Computed values

hybrid DFT (HSE06) gives RbKO (R-3m) an average volume per atom of 24.1 Å³ per atom.
PET-OMAD-S (machine-learned potential) predicts that Pb4GeS3Se2 (I4mm) (remark: without LO-TO splitting) has a highest phonon wavenumber at q = 0 (without LO–TO splitting) of 219 cm-1.
PET-OMAD-S (machine-learned potential) predicts that Bi2SrLi4 (R-3m) has a lowest optical phonon frequency at Γ (imaginary shown as negative) of 47.97 cm-1.
vdW-DF3-opt2 gives ZnHg4Se2Te3 (Imm2) (remark: doubtful: it includes the strain energy of another functional's geometry) an E_f of -0.16 eV atom⁻¹.
SevenNet-0 (machine-learned potential) gives antifluorite dilithium telluride (biaxially strained by -0.5% in the (001) plane) an energy relative to the unstrained structure of 0.146 meV atom⁻¹ and a direction-averaged in-plane stress σip (positive for tension) of -0.203 GPa.
PBEsol+D3 gives Rb2CsSbF6 (R3) a ΔH_mix relative to Rb3SbF6 (R3) and Cs3SbF6 (R3) of -0.123 meV atom⁻¹.
DFT (LDA) predicts that skippenite (Bi2Se2Te) (R-3m) (biaxially strained by +1.5% in the (0001) plane) has an energy relative to the unstrained structure of 3.047 meV atom⁻¹ and a direction-averaged in-plane stress σip (positive for tension) of 1.132 GPa.
TM gives Hf2ZrRu3Fe3Si3 (Imm2) a ΔH_mix relative to ZrRuFeSi (F-43m) and HfRuFeSi (F-43m) of 0.015 meV atom⁻¹.
DFT (r2SCAN) gives ZnHgMg2Te4 (I-42m) an average electron effective mass of 0.14 m0.
MACE-MPA-0 (machine-learned potential) gives CaAuO2 (C2/m) a GH of 30.74 GPa, a VRH Young's modulus of 81.29 GPa, a ν (Hill average) of 0.322, a longitudinal wave velocity of the polycrystalline aggregate of 3.906 km/s, a speed of sound (shear waves, polycrystal) of 2.001 km/s and a Debye temperature from elastic constants of 273.4 K.
DFT (PBEsol) gives IrTaSi (F-43m) (-1.5% [111] uniaxial strain) an average volume per atom of 17.0 Å³ per atom. As measured, unstrained IrTaSi (Pnma) has a volume of 14.64 Å³/atom (diffraction).
DFT (PBEsol) predicts that Au3In4 (Cmmm) has a N(E) within ~0.2 eV of EF of 0.354 states/eV per atom.
DFT (LDA) predicts that Li2O (P42/mnm) (+3% biaxial strain in the (001) plane) has a calculated electronic band gap of 3.14 eV. In experiments on unstrained Li2O (Fm-3m), the band gap is 8.0 eV (single crystal).
DFT (LDA) gives Cu4RuNb (F-43m) a N(E) within ~0.2 eV of EF of 0.572 states/eV per atom.
hybrid DFT (HSE06) predicts that SnCd4SiO8 (P2/m) has an E_f of -1.50 eV atom⁻¹.
r2SCAN+D3(BJ) predicts that Nb4S7Se (Cm) has an average volume per atom of 19.9 Å³ per atom.
r2SCAN+rVV10 gives ω-elemental iron (P6/mmm) a N(E) within ~0.2 eV of EF of 0.649 states/eV per atom, a mean magnitude of the group velocity on the Fermi surface of 4.552 10⁵ m/s, a spin polarization near EF of -59.70 % and a maximum spin magnetic moment on a single atom of 2.949 μ_B. As measured, Fe (γ (fcc)) has an ordered moment of 0.7 μB (for Fe, precipitates in fcc copper, 1.5-4.6 K, neutron diffraction).
hybrid DFT (HSE06) gives barium iron tantalate (Fm-3m) (remark: not the ground state) a maximum spin magnetic moment on a single atom of 4.214 μ_B.
HISS gives Ti2V3Mn (R-3m) an average volume per atom of 13.8 Å³ per atom.
SCAN gives Zn2Cd3SSe4 (Imm2) a calculated electronic band gap of 1.22 eV.
DFT (r2SCAN) gives Mg5ZnO6 (P-3m1) (+0.75% biaxial strain in the (0001) plane) a cell parameter a of 2.999 Å, a unit cell dimension c of 14.53 Å, a crystallographic density Dx of 4.150 g/cm3, a mean distance to the closest neighbouring atom of 2.108 Å, a shortest center-to-vertex distance in the Zn coordination polyhedron of 2.140 Å and a maximum first-shell Zn–neighbour separation r_max of 2.140 Å.
SG4 predicts that NbTi5C3N3 (P3m1) has a N(E) within ~0.4 eV of EF of 0.330 states/eV per atom.
r2SCAN+D3(BJ) gives Pt2TiS3Se3 (Cm) an E_f of -0.76 eV atom⁻¹.
TM gives zinc-blende AlAs (F-43m) (+1.5% biaxial strain in the (110) plane) an average volume per atom of 23.1 Å³ per atom. Measurements on unstrained AlAs (F-43m) find a volume of 22.67 Å³/atom (diffraction).
DFT (r2SCAN) gives HfLiNO (P-6m2) an average electron effective mass of 0.56 m0.
DFT (PBEsol) predicts that PdZnAgCu (P4mm) has a lowest optical phonon frequency at Γ (imaginary shown as negative) of 122.0 cm-1, an e-ph resistivity at room temperature (I ∥ ab) of 5.464 μΩ-cm, a phonon-induced electrical resistivity in the c direction at room temperature of 4.654 μΩ-cm, a λe-ph of 0.227 and an electron mean free path at room temperature of 19.11 nm.
hybrid DFT (HSE06) predicts that CuAuCsTe2 (Cmme) (remark: doubtful: it relaxed to a cell whose proportions differ from the given one's by over 8%) has an average volume per atom of 34.0 Å³ per atom.
DFT (PBEsol) gives Pt3Ir6Zr2Hf (C2/m) a N(E) within ~0.4 eV of EF of 0.516 states/eV per atom, a GH of 170.8 GPa, a VRH Young's modulus of 427.8 GPa, a highest phonon frequency at q = 0 for the cell used in the calculation of 222.1 cm-1, a ΔH_mix relative to ZrIr2Pt (P4/mmm) and HfIr2Pt (P4/mmm) of 0.338 meV atom⁻¹ and a ν (Hill average) of 0.252.
DFT (PBEsol) gives iron dicarbide (Immm) a N(E) within ~0.4 eV of EF of 0.406 states/eV per atom and a highest phonon frequency at q = 0 for the cell used in the calculation of 1383 cm-1.
hybrid DFT (HSE06) gives KAcPb2Se4 (I4/mmm) an average volume per atom of 31.1 Å³ per atom.
hybrid DFT (HSE06) predicts that NiRu5 (P-6m2) has a N(E) within ~0.2 eV of EF of 0.691 states/eV per atom.
HSEsol predicts that In2Ge (C2/m) has a lowest optical phonon frequency at Γ (imaginary shown as negative) of 26.65 cm-1.